Simulation summary

Task: estimate the MACE-MPA-0 (machine-learned potential) result for Hf5In (Cmmm).
Answer: bulk elastic modulus 110 GPa

Task: estimate the DFT-PBEsol result for monoclinic Pd6Au5Ag (No. 10).
Answer: formation energy -0.08 eV/atom

Q: What does TM give for cubic Hf4Ag3AuCu16 (No. 215)?
A: The electronic density of states near the Fermi level (within about 0.4 eV) is 0.441 states/eV per atom.

Task: estimate the DD-PBE0 result for orthorhombic GaIn3AlN5 (No. 44).
Answer: calculated VBM–CBM gap 1.31 eV

Q: What does HSEsol give for Cr3GaC2 (P63/mmc)?
A: The electronic density of states near the Fermi level (within about 0.4 eV) is 0.414 states/eV per atom, the spin polarization near the Fermi level is 48.68 % and the largest atomic spin magnetic moment is 2.183 μ_B.

Q: What does N12-SX give for SiO2 (P-3m1)?
A: The calculated lowest direct bandgap is 9.205 eV.
As measured, SiO2 (P42/mnm) has an optical gap of 8.75 eV (single crystal, 290 K, optical absorption threshold).

Q: What does optB88-vdW give for trigonal Ir2Co3Ag (No. 156)?
A: The electronic density of states near the Fermi level (within about 0.2 eV) is 1.210 states/eV per atom, the spin polarization near the Fermi level is -10.32 % and the largest atomic spin magnetic moment is 1.696 μ_B.

Q: What does GFN1-xTB (tight binding) give for rhombohedral SnSi8C (No. 160)?
A: The cell volume per atom is 20.6 Å3/atom.

Q: What does GFN1-xTB (tight binding) give for cubic Pt7Si (No. 225) (remark: without LO-TO splitting)?
A: The highest-frequency Γ mode without LO–TO splitting is 165 cm^-1.

Task: estimate the DFT (LDA) result for tetragonal Pb3Hg2S4Se (No. 119) (remark: doubtful).
Answer: direction-averaged hole mass mh (harmonic mean) 0.786 m_e

Q: What does SCAN+rVV10 give for CdPo (F-43m)?
A: The cell volume per atom is 36.7 Å3/atom.
Measurements on CdPo (F-43m) find a volume of 37.01 Å³/atom (diffraction).

Q: What does PBEsol+U give for tetragonal Zn2SeO (No. 115)?
A: The calculated lowest direct bandgap is 0.965 eV.

Q: What does PET-OMAD-S (machine-learned potential) give for rhombohedral GaAl6Sb4As3 (No. 160) (+3% biaxial strain in the (0001) plane)?
A: The cell volume per atom is 27.4 Å3/atom.

Q: What does DFT-HSE06 give for rock-salt InAs (Fm-3m) (on the lattice of InP)?
A: The bulk elastic modulus is 117 GPa.
Experimentally, InAs (6-coordinate, Fm-3m) has a bulk modulus of 40.6 GPa (high-pressure phase).

Task: estimate the DFT-r2SCAN result for tetragonal CoPd2PtNi4 (No. 123).
Answer: total magnetic moment per atom 0.78 Bohr magnetons per atom

Task: estimate the DFT-PBEsol result for trigonal ZrTaCSn (No. 156) (P3m1 order with 17% unlike pairs).
Answer: cell volume per atom 16.4 Å3/atom

Task: estimate the DFT-PBEsol result for tetragonal MnPtAg2 (No. 123) (at 2.5 GPa).
Answer: calculated VBM–CBM gap 0.00 eV

Task: estimate the DFT-r2SCAN result for pyrochlore Lu2Pt2O7 (-2.4% biaxial strain in the (111) plane).
Answer: direction-averaged hole mass mh (harmonic mean) 1.421 m_e, median photon energy hν for optical transitions 6.001 eV, total energy per atom referenced to zero strain 18.57 meV/atom and average in-plane stress (tensile positive) -10.22 GPa

Q: What does DFT-r2SCAN give for tetragonal Ti4RuCo4Ni (No. 123) (+1.5% biaxial strain in the (001) plane)?
A: The cell volume per atom is 12.9 Å3/atom.

Q: What does r2SCAN+rVV10 give for Sn4TiSSe9 (P3m1) (remark: doubtful)?
A: The electron band mass is 0.43 m_e.

Q: What does DFT (LDA) give for trigonal CaB2F8 (No. 164) (-0.8% biaxial strain in the (0001) plane) (remark: doubtful: it relaxed to a cell whose proportions differ from the given one's by over 8%)?
A: The cell volume per atom is 10.5 Å3/atom.
In the lab, unstrained CaB2F8 (Pbca) shows a volume of 12.56 Å³/atom (diffraction).

Q: What does DFT-r2SCAN give for monoclinic Ba4PtSeI2 (No. 10)?
A: The calculated VBM–CBM gap is 0.00 eV.

Q: What does DFT-PBEsol give for orthorhombic Ni3PtAg5 (No. 44) (spins ferromagnetic)?
A: The cell volume per atom is 14.4 Å3/atom.

Task: estimate the DFT-r2SCAN result for tetragonal ZrGaZn2 (No. 139).
Answer: electronic density of states near the Fermi level (within about 0.2 eV) 0.528 states/eV per atom and average vF 5.881 10⁵ m/s

Q: What does DFT-r2SCAN give for orthorhombic PdAgCuS4 (No. 74)?
A: The cell volume per atom is 18.7 Å3/atom.

Task: estimate the HSE06+D3 result for triclinic C8H26In2N4 (No. 2).
Answer: calculated lowest direct bandgap 4.170 eV

Q: What does HSE06+D3 give for C4H4O2 (P21)?
A: The shortest bond length from O to its first coordination sphere is 1.008 Å and the longest O bond length in the first coordination shell is 1.229 Å.

Q: What does MACE-MPA-0 (machine-learned potential) give for orthorhombic SrYAgSe3 (No. 63) (+1% biaxial strain in the (100) plane)?
A: The cell volume per atom is 26.4 Å3/atom.

Q: What does vdW-DF2 give for monoclinic Pb2Sn2AsSb3 (No. 12)?
A: The electronic density of states near the Fermi level (within about 0.2 eV) is 0.797 states/eV per atom.

Task: estimate the SevenNet-l3i5 (machine-learned potential) result for tetragonal Ti4Mn3Pd (No. 123).
Answer: bulk elastic modulus 146 GPa

Q: What does DFT-PBEsol give for tetragonal RbMnSe2 (No. 119)?
A: The cell volume per atom is 26.9 Å3/atom.

Q: What does SOGGA11 give for K3Ag3SbAs (R3m)?
A: The strong-absorption onset (α = 10 μm⁻¹) is 1.720 eV, the reflectivity at 589 nm is 35.77 %, the real part of the complex refractive index at 589 nm is 3.747, the extinction coefficient at 589 nm is 0.894, the real part of the complex refractive index at 193 nm is 0.974 and the extinction coefficient at 193 nm is 1.197.